DFT results

Mg4SSe3 [Pm], -3.6% uniaxial strain along [001]; PBE+D3(BJ); calculated minimum direct band gap 2.736 eV
Cd3MnO4 (cadmium manganese oxide) [Pm-3m]; PBEsol; density of states N(E) averaged over approximately EF ± 0.4 eV 0.072 states/eV per atom; largest on-site spin moment 4.396 μ_B
Mn-Ir-Pd compound Mn2IrPd [C2/m], (001) biaxial strain, ε = +2%; PBEsol; mean atomic volume 14 Å3/atom
Mn-Zn compound MnZn13 [C2/m]; LDA (VWN); magnetization M 0.1 μB/atom
Al1 Cd1 S4 Sb1 [I-4]; mBJ; calculated electronic band gap 1.4 eV
2H-tungsten diselenide; r²SCAN+rVV10 (remark: without LO-TO splitting); top zone-centre optical mode 309 1/cm; vs measured: highest zone-centre phonon 310 cm⁻¹ (resonant Raman scattering)
MnFePt6 [P4/mmm]; LDA; magnetization M 1.0 μB/atom
W-Nb compound WNb [Cmmm]; optB86b-vdW; mean atomic volume 17 Å3/atom
stannite copper iron tin sulfide; RPBE; density of states N(E) averaged over approximately EF ± 0.2 eV 0.291 states/eV per atom; spin polarization ratio near the Fermi energy -61.42 %; largest on-site spin moment 3.160 μ_B
Fe4 Ge1 Mg1 O8 [F-43m], spin-polarized, FM; HSE06; largest on-site spin moment 3.980 μ_B
Zn4SeSTe2 [P2/m]; PBEsol; crystallographic density Dx 6.586 g/cc; mean distance to the closest neighbouring atom 2.643 Å; lattice parameter a 6.547 Å; unit cell dimension b 3.776 Å; c-axis lattice parameter 6.759 Å; lattice angle β of the conventional cell 108.7 deg
BST50 (BaSrTi2O6) [Imm2]; GLLB-SC; calculated electronic band gap 4.2 eV; vs measured: BaSrTi2O6 (alloy, Pm-3m): band gap 3.46 eV (film, optical absorption edge)
As3 Ga1 In4 Sb2 [R3m]; rSCAN (remark: doubtful: it includes the strain energy of another functional's geometry); formation energy per atom -0.3 eV atom⁻¹
Re3Mn3In2C2 (rhenium manganese indium carbide) [P-4m2], (001) biaxial strain, ε = -4.5%; MACE-MPA-0 (machine-learned potential) (remark: not the ground state); mean atomic volume 13 Å3/atom
ZnVO3 (zinc vanadium oxide) [Cmcm]; r2SCAN; formation energy per atom -2.3 eV atom⁻¹
cobalt (Co) [Fm-3m]; r2SCAN; density of states N(E) averaged over approximately EF ± 0.2 eV 0.645 states/eV per atom; mean magnitude of the group velocity on the Fermi surface 5.391 10⁵ m/s; spin polarization ratio near the Fermi energy -60.83 %; arithmetic mean of the Voigt and Reuss shear moduli 111.9 GPa; Young's modulus (Voigt–Reuss–Hill average) 286.4 GPa; C11 295.8 GPa; vs measured: Young's modulus 199.7 GPa (β (fcc), 298 K), C11 225 GPa (298 K); Co (P63/mmc): shear modulus 76.5 GPa